Calculated properties

Y7Sn3C2 [I4/mmm, no. 139] by r²SCAN+rVV10 → shear modulus 51 GPa, Young's modulus 127 GPa
LaPt2Al [Pnma, no. 62] by r²SCAN → bulk modulus 114 GPa
MgAg12Zn6 [R-3, no. 148], (32-51) surface plane by r²SCAN → work function 4.53 eV
Bi15AlZr16O56 [R-3m, no. 166] by r²SCAN → density 7.31 g/cm³, cohesive energy 5.87 eV/atom
Pd2Pt [P-3m1, no. 164], (0001) surface plane by RPA, on RPBE's structures → adsorption energy of H in the RPA -0.47 eV, adsorption energy of CO in the RPA -1.33 eV, adsorption energy of H less that of CO in the RPA 0.86 eV
Sr3AlAs3 [Cmce, no. 64] by r²SCAN+rVV10 → bulk modulus 48 GPa
Sc2Zr3N4 [Immm, no. 71] by r²SCAN → formation energy -1.84 eV/atom
Ni3RhSi4 [Pm] by r²SCAN → volume 12.4 Å³/atom
Pd2GaTe [P21/c, no. 14] by r²SCAN → formation energy -0.50 eV/atom
Ba3MgTaNbO9 [P3m1, no. 156], (11-20) surface plane by r²SCAN → surface energy 1.23 J/m2
Zr3Pd12Zn [P4/mmm, no. 123], C in an interstitial position by r²SCAN → binding energy of one added C atom -2.00 eV, volume that one added C atom takes up 8.3 Å³, change of the cell's net moment with one C atom added 0.00 μB
Sc3Cu4Si4 [Immm], temperature: 1200 by PET-MAD, by classical dynamics → mean linear thermal expansion from 300 K to 1200 K in dynamics under a universal potential 15.5 10⁻⁶/K
D023 MnPd3 [I4/mmm, no. 139] by r²SCAN → elongation of the equilibrium shape 1.01, flatness of the equilibrium shape 1, mean surface energy of the equilibrium shape 1.59 J/m², formation energy of a 5 nm particle -0.175 eV per atom, sphericity of the equilibrium shape 0.93
LaBi3Te6 [P21/m, no. 11] by HSE → calculated least direct gap 1.14 eV, calculated band gap with spin-orbit coupling 0.26 eV
Co3CuN [Pm-3m], (111) surface by r²SCAN → surface energy 1.99 J/m2
CuGa5O8 [F-43m, no. 216], native O interstitial by r²SCAN (remark: sensitive to the k-mesh, with the framework broken) → binding energy of one added O atom 0.18 eV
Cd5Te4Se [Imm2, no. 44] by r²SCAN+rVV10 → formation energy -0.55 eV/atom
MoCrC [P21/c, no. 14] by r²SCAN → volume 11.5 Å³/atom
SrSn(PO4)2 [C2/m, no. 12] by r²SCAN+rVV10 → calculated band gap 4.65 eV [lab value: SrSn(PO4)2 (phase not stated): optical gap = 3.76 eV (UV absorption edge, UV-Vis absorption)]
RbLaW2O8 [C2/m, no. 12] by r²SCAN → volume 14.7 Å³/atom [lab value: volume = 14.68 Å³/atom (diffraction)]
Ca2VO4Cl [Pbcm, no. 57] by DD-r²SCANH → calculated band gap 6.38 eV
CuNb4Te2Se6 [C2/m, no. 12] by r²SCAN+rVV10 (remark: the magnetic order is undecided) → magnetic moment 0.00 μB/atom
TaNbC2 [R-3m, no. 166], (10-14) surface plane by r²SCAN → adsorption energy of H by r2SCAN 0.03 eV
NiPdGa [C2/m] by r²SCAN → formation energy -0.41 eV/atom